Computed values

Calculations on Pb₃Si₅ in Amm2 with PET-MAD-S 1.6 (machine-learned potential) yield a formation energy of 0.3 eV per atom. With r²SCAN+D4, we obtain for InSe in P6₃/mmc a formation energy of -0.5 eV per atom. Measurements on InSe (R3m) find a formation enthalpy of -118 kJ/mol (at 298 K). Calculations on GeHf3O8 in P-4m2 with PBE (remark: doubtful: it includes the strain energy of another functional's geometry) yield a formation energy of -2.9 eV per atom. Calculations on ordered Ta₀.₂₅Nb₀.₇₅C in Cmmm with PBE yield a formation energy of -0.6 eV per atom. Calculations on RbTiSSe in Pmm2 with SevenNet-0 (machine-learned potential) yield a formation energy of -1.2 eV per atom. With rev-vdW-DF2, we obtain for Ge₂InBiTe₅ in P3̄m1 a formation energy of -0.2 eV per atom. Calculations on Rb₂PbClF₆ in Fm3̄m with TPSS (remark: doubtful: it includes the strain energy of another functional's geometry) yield a formation energy of -1.9 eV per atom. With TPSS, we obtain for Pb3Si3C2 in P3m1 (remark: doubtful: it includes the strain energy of another functional's geometry) a formation energy of 1.5 eV per atom. With PBEsol, we obtain for FeCo2PdNi4 in P-4m2 a formation energy of 0.0 eV per atom. Calculations on GeSb₂S₄ in R3m with r²SCAN+rVV10 (remark: doubtful: it includes the strain energy of another functional's geometry) yield a formation energy of -0.2 eV per atom. With PBE, we obtain for TiMo2NiGe8 in Pm a formation energy of -0.1 eV per atom. With LDA, we obtain for Ga₃P₂As in I4̄m2 a formation energy of -0.4 eV per atom. Calculations on TiPd4AuZn2 in R-3m with PBE yield a formation energy of -0.5 eV per atom. With PBEsol, we obtain for ordered Sc₀.₄In₀.₄Ga₀.₂N in Cm a formation energy of -0.7 eV per atom. With SevenNet-l3i5 (machine-learned potential), we obtain for BaVBi₂ in I4/mmm a formation energy of -0.4 eV per atom. Calculations on CsNaPdI₂Br₄ in I4̄m2 with r²SCAN+D3(BJ)-ATM yield a formation energy of -1.2 eV per atom. With PBEsol, we obtain for Au₈In₃Bi in P6̄m2 (remark: doubtful: it includes the strain energy of another functional's geometry) a formation energy of 0.0 eV per atom. Calculations on Fe3CoPd4Ni4 in Pmm2 with MACE-MPA-0 (machine-learned potential) yield a formation energy of 0.0 eV per atom. Calculations on Cd₆TeS₂Se₃ in Cm with PBEsol yield a formation energy of -0.4 eV per atom. With PBE, we obtain for Zr₂NiSiP in C2/m a formation energy of -1.1 eV per atom. Calculations on CoNi2Sn6 in I4/mmm with PBE (remark: doubtful: it includes the strain energy of another functional's geometry) yield a formation energy of 0.0 eV per atom. With r2SCAN, we obtain for TiVMn in Imma (remark: doubtful: it includes the strain energy of another functional's geometry) a formation energy of -0.1 eV per atom. Calculations on In₂GaPAs₂ in Imm2 with PBEsol (remark: doubtful: it includes the strain energy of another functional's geometry) yield a formation energy of -0.2 eV per atom. Calculations on Hf4Al2CN in P-3m1 with PBE (remark: doubtful: it includes the strain energy of another functional's geometry) yield a formation energy of -0.9 eV per atom.